| Formula | Symmetry | System | Method | Remark | Volume [Å³ per atom] | observed |
|---|---|---|---|---|---|---|
| Al3VC2P2 | P-3m1 | - | PET-MAD-S 1.6 (machine-learned potential) | - | 11.8 | - |
| trigonal Ta₃Pt₃Cu₄ | P3m1, #156 | - | EAM (force field) | - | 14.1 | - |
| cubic CuIr₇ | Fm3̄m, #225 | -1% biaxial strain in the (001) plane | GFN1-xTB (tight binding) | - | 14.8 | - |
| orthorhombic GeSiCSn | I2₁2₁2₁, #24 | +2% uniaxial strain along [010] | PET-MAD-S 1.6 (machine-learned potential) | - | 18.1 | - |
| cubic CH₄ (methane) | I4̄3m, #217 | - | HSE06+D3 | doubtful: two programs disagree under rev-vdW-DF2 | 9.4 | - |
| Ge2CdO2I2 | C2/m | - | vdW-DF3-opt2 | - | 22.9 | - |
| Rb2ScSbTe4 | P2/m | - | SevenNet-0 (machine-learned potential) | - | 36.7 | - |
| Cr3Si-type Mo₃Pt | - | - | EAM (force field) | - | 16.0 | volume = 15.50 Å³/atom (diffraction) |
| tetragonal Sr₂CuPd₃P₄ | P4̄m2, #115 | -1.5% biaxial strain in the (001) plane | PET-OMat-S (machine-learned potential) | - | 17.9 | - |
| fluorite-type lead(IV) oxide | - | - | r2SCAN | - | 12.6 | PbO2 (P42/mnm): volume = 13.88 Å³/atom (diffraction) |
| tetragonal Sc₂OsPd | P4/mmm, #123 | - | HSEsol | - | 16.6 | - |
| cubic RuPtP | F4̄3m, #216 | +1% biaxial strain in the (110) plane | r2SCAN | - | 14.6 | - |